DFT results

LiF (lithium fluoride) (Fm-3m), at 10 GPa
functional: DFT-PBE
Poisson's ratio (Hill): 0.239
longitudinal wave speed cL in a polycrystal: 8.264 km s⁻¹
polycrystalline transverse sound velocity: 4.841 km s⁻¹
Debye temperature ΘD from the average sound velocity: 817.3 K
measured: LiF (Fm-3m) at ambient pressure: Poisson's ratio = 0.225, longitudinal speed of sound = 7.323 km/s (isotropic speed), Debye temperature = 701 K (300 K, from elastic constants, elastic origin inferred); LiF (rock salt, Fm-3m) at ambient pressure: transverse speed of sound = 4.301 km/s (295 K, adiabatic, Hill average from single-crystal constants, ultrasonic pulse)

rock-salt ScN (Fm-3m)
functional: DFT-PBE
Poisson's ratio (Hill): 0.189
longitudinal wave speed cL in a polycrystal: 9.845 km s⁻¹
polycrystalline transverse sound velocity: 6.099 km s⁻¹
Debye temperature ΘD from the average sound velocity: 888.6 K
measured: Debye temperature = 721 K

rock salt calcium sulfide (Fm-3m)
functional: DFT-PBEsol
Poisson's ratio (Hill): 0.223
longitudinal wave speed cL in a polycrystal: 6.627 km s⁻¹
polycrystalline transverse sound velocity: 3.957 km s⁻¹
Debye temperature ΘD from the average sound velocity: 462.5 K

VNbCN (Pmm2)
functional: DFT-PBEsol
Poisson's ratio (Hill): 0.260
longitudinal wave speed cL in a polycrystal: 8.784 km s⁻¹
polycrystalline transverse sound velocity: 5.003 km s⁻¹
Debye temperature ΘD from the average sound velocity: 772.4 K

cubic diamond (carbon)
functional: DFT-PBEsol
Poisson's ratio (Hill): 0.080
Vickers hardness (empirical model): 79.43 GPa
longitudinal wave speed cL in a polycrystal: 18.02 km s⁻¹
polycrystalline transverse sound velocity: 12.18 km s⁻¹
Debye temperature ΘD from the average sound velocity: 2225 K
measured: Poisson's ratio = 0.07 (diamond, indenter), Knoop hardness = 7000 kgf/mm², or 68.65 GPa (diamond, natural), longitudinal speed of sound = 18350 m/s (diamond, 293 K), transverse speed of sound = 12300 m/s, or 12.3 km/s (diamond), Debye temperature = 2200 K (diamond, approximate)

3C-silicon carbide (F-43m), +4.5% biaxial strain in the (110) plane
functional: DFT-PBEsol
Poisson's ratio (Hill): 0.109
longitudinal wave speed cL in a polycrystal: 11.35 km s⁻¹
polycrystalline transverse sound velocity: 7.523 km s⁻¹
Debye temperature ΘD from the average sound velocity: 1096 K
measured: unstrained SiC (3C, F-43m): Debye temperature = 1200 K (quoted as acoustic-phonon Debye temperature, approximate); unstrained SiC (cubic, F-43m): longitudinal speed of sound = 11.2 km/s; unstrained SiC (phase not stated): transverse speed of sound = 7.54 km/s (ceramic, armour-grade tile, density 3.152 g/cm3, ultrasonic); unstrained SiC (β, F-43m): Poisson's ratio = 0.19

B2 TaMo
functional: DFT-PBE
Poisson's ratio (Hill): 0.344
longitudinal wave speed cL in a polycrystal: 4.965 km s⁻¹
polycrystalline transverse sound velocity: 2.420 km s⁻¹
Debye temperature ΘD from the average sound velocity: 315.6 K

zinc blende aluminum nitride
functional: DFT-PBEsol
Poisson's ratio (Hill): 0.251
Vickers hardness (empirical model): 18.15 GPa
longitudinal wave speed cL in a polycrystal: 10.54 km s⁻¹
polycrystalline transverse sound velocity: 6.083 km s⁻¹
Debye temperature ΘD from the average sound velocity: 918.9 K
measured: AlN (P63mc): Poisson's ratio = 0.25 (ceramic, 298 K), Vickers hardness = 12 GPa (ceramic, hot-pressed), longitudinal speed of sound = 10.7 km/s (ceramic, density 3.23 g/cm3), Debye temperature = 1150 K (298 K); AlN (wurtzite, P63mc): transverse speed of sound = 6333 m/s